DFT results

Task: estimate the DSH result for Rb2HOBr in P21/m (under uniaxial strain of -0.5% in the [001] direction).
Answer: calculated band gap 7.6 eV

Task: estimate the r2SCAN result for Hf2SnN in R-3m.
Answer: calculated band gap 0.0 eV

Q: What does HSE06 give for TlAs in P4/nmm?
A: The calculated band gap is 0.0 eV.

Q: What does LDA give for PdBaAs in P-6m2?
A: The calculated band gap is 0.0 eV.

Q: What does PBEsol give for CsKIn2O2 in Cm?
A: The calculated band gap is 0.7 eV.

Task: estimate the MVS result for Na4BaP2 in R-3m.
Answer: calculated band gap 1.8 eV

Task: estimate the r2SCAN0 result for chalcopyrite CuInSe2 in I-42d.
Answer: calculated band gap 1.6 eV
When it is measured, the band gap is 1.04 eV (chalcopyrite, single crystal, 300 K, spectroscopic ellipsometry).

Q: What does HSEsol give for TiPt4Al3 in I4/mmm?
A: The calculated band gap is 0.0 eV.

Q: What does optPBE-vdW give for Ga5P2AsBi2 in C2?
A: The calculated band gap is 0.0 eV.

Task: estimate the MGGAC result for Be2SnZn2Te5 in Imm2.
Answer: calculated band gap 1.0 eV

Q: What does r2SCAN+rVV10 give for NbRuSi in P-6m2 (biaxially strained by +2% in the (10-10) plane)?
A: The calculated band gap is 0.0 eV.
Experimentally, unstrained NbRuSi (TiFeSi type, oI36, Ima2) has a band gap of 0 eV (a metal, no gap).

Task: estimate the r2SCAN result for stannite Cu2ZnGeTe4 (under uniaxial strain of +0.75% in the [100] direction).
Answer: calculated band gap 0.0 eV

Q: What does HSE06 give for In3BN3P in P3m1?
A: The calculated band gap is 0.0 eV.

Task: estimate the BLYP result for CdGa2Se4 in P-42m.
Answer: calculated band gap 1.0 eV
Experiment gives CdGa2Se4 (I-4) a band gap of 2.47 eV (powder, 295 K, diffuse reflectance).

Q: What does HSE06 give for Ge2Sn2S3Se in Cm (remark: doubtful: it relaxed to a cell whose proportions differ from the given one's by over 8%)?
A: The calculated band gap is 0.5 eV.

Q: What does B3LYP give for ilmenite-type NiTiO3 (under uniaxial strain of -1% in the [0001] direction) (remark: not the ground state; doubtful: the step to a band edge, which was taken from another method's bands, may not hold here)?
A: The calculated band gap is 4.2 eV.

Q: What does DSH+SOC give for AsN2F5 in Immm?
A: The calculated band gap is 11.4 eV.

Q: What does DSH give for SrCa2P2 in P-3m1?
A: The calculated band gap is 2.8 eV.

Q: What does LDA give for TiNiSi4 in P4/mmm?
A: The calculated band gap is 0.0 eV.

Task: estimate the LDA+U+SOC result for CrCl3 in R-3c (on the lattice of MoCl3).
Answer: calculated band gap 1.5 eV
When unstrained CrCl3 (monoclinic layered, C2/m) is measured, the optical gap is 3.1 eV (optical transmission).

Q: What does DSH give for SrCa2O3 in P-3m1 (at 6 GPa)?
A: The calculated band gap is 6.6 eV.

Q: What does DD-r2SCANH give for Ba2SrCaBi2Br2 in R3m?
A: The calculated band gap is 2.9 eV.

Q: What does HSE12s+SOC give for Ti2Ru2CN in Imm2?
A: The calculated band gap is 0.0 eV.

Task: estimate the PBEsol+U result for Zn2SiO4 in Cmc21.
Answer: calculated band gap 2.4 eV
Experimentally, Zn2SiO4 (willemite, R-3) has a band gap of 5.4 eV.

Q: What does LDA give for Si3C2Ge in I-4m2 (+3% biaxial strain in the (100) plane, other dimensions held)?
A: The calculated band gap is 0.0 eV.

Task: estimate the HSE06 result for YZrF6 in Fm-3m (under uniaxial strain of +1% in the [110] direction).
Answer: calculated band gap 0.0 eV

Task: estimate the DD-PBE0 result for YGa4AlN6 in P3m1.
Answer: calculated band gap 3.2 eV

Q: What does GW (G₀W₀@r2SCAN) give for HgTl2F2 in I4/mmm?
A: The calculated band gap is 2.2 eV.

Task: estimate the SCAN0 result for RbICl in P-1.
Answer: calculated band gap 3.9 eV

Q: What does PBEsol give for ordered Cd0.75Hg0.25Te in R3m (under uniaxial strain of +0.75% in the [1-100] direction) (remark: doubtful: the gap is so narrow that the bands may be crossed or inverted)?
A: The calculated band gap is 0.1 eV.
Measurements on Cd0.75Hg0.25Te (alloy, F-43m) find an optical gap of 1.03 eV (film, electrodeposited, annealed at 300 C, optical absorption).

Task: estimate the evGW0@PBEsol result for Cu3TaS3Te in R3m (sheared by +3.38% between the [0001] and [1-100] axes) (remark: doubtful: the step to a band edge, which was taken from another method's bands, may not hold here).
Answer: calculated band gap 2.6 eV

Q: What does PBEsol+DMFT give for Al2TaNbS8 in Immm?
A: The calculated band gap is 0.0 eV.